evGW0 from PBE predicts that NiAs-type MgTe (P63/mmc) has a minimum vertical QP gap in eigenvalue-only self-consistent GW with fixed W (evGW0) of 3.19 eV. In the lab, MgTe (F-43m) shows a band gap of 3.6 eV.
DFT-r2SCAN gives double perovskite Cs2NaSbCl6 (Fm-3m) a magnetic moment of 0.00 μB/atom.
DFT-r2SCAN gives LiNi2Al4 (I41/amd) a magnetic moment of 0.00 μB/atom.
Boltzmann transport at a constant relaxation time (r2SCAN's bands fitted to HSE06's, with spin-orbit coupling) predicts that bismuth telluride iodide (P3m1) (temperature: 600, bands: hse06, doping: 20) has an n-type Seebeck coefficient S (CRTA, n = 10²⁰ cm⁻³, T = 600 K) of -98 μV K⁻¹, an inertial (conductivity) effective mass at 600 K with 10²⁰ electrons/cm³ of 0.33 m0, a complexity factor (n-type, 10²⁰ carriers/cm³, 600 K) of 1.2, a (S²σ)_max for electron doping (CRTA, τ = 10 fs, T = 600 K) of 8.0 μW/(cm K²), a doping-optimised n-type power factor along the most favourable axis at 600 K for a 10 fs scattering time of 12.3 μW/(cm K²) and an n-type power factor anisotropy at 600 K (best-axis peak over worst-axis value at the same doping) of 164.8.
r2SCAN+rVV10 predicts that Li5InO4 (I-42m) has a formation energy of -1.92 eV/atom.
DFT-r2SCAN predicts that Si3P2 (Imma) has a formation energy of -0.10 eV/atom.
DFT-r2SCAN predicts that BaCdIn2Pb (I4mm) has a formation energy of -0.44 eV/atom.
DFT-PBEsol gives NiPdZn2 (I4/mmm) an electrical resistivity at 300 K of 3.7 uOhm cm.
DFT-r2SCAN predicts that caesium phosphate (Pnma) has a magnetic moment of 0.00 μB/atom.
r2SCAN+D4 predicts that ZnGeP2S6 (P3) has a formation energy of -0.35 eV/atom.
DFT-HSE06 predicts that BiOI (C2/m) has a theoretical minimum vertical gap between the valence and conduction bands of 2.34 eV. In the lab, BiOI (P4/nmm) shows a smallest direct gap of 1.94 eV (298 K, optical absorption).
DD-r2SCANH gives NaHCl2 (C2/m) a difference between the lowest direct and fundamental band gaps (E_dir − E_g) in DD-r2SCANH of 0.00 eV.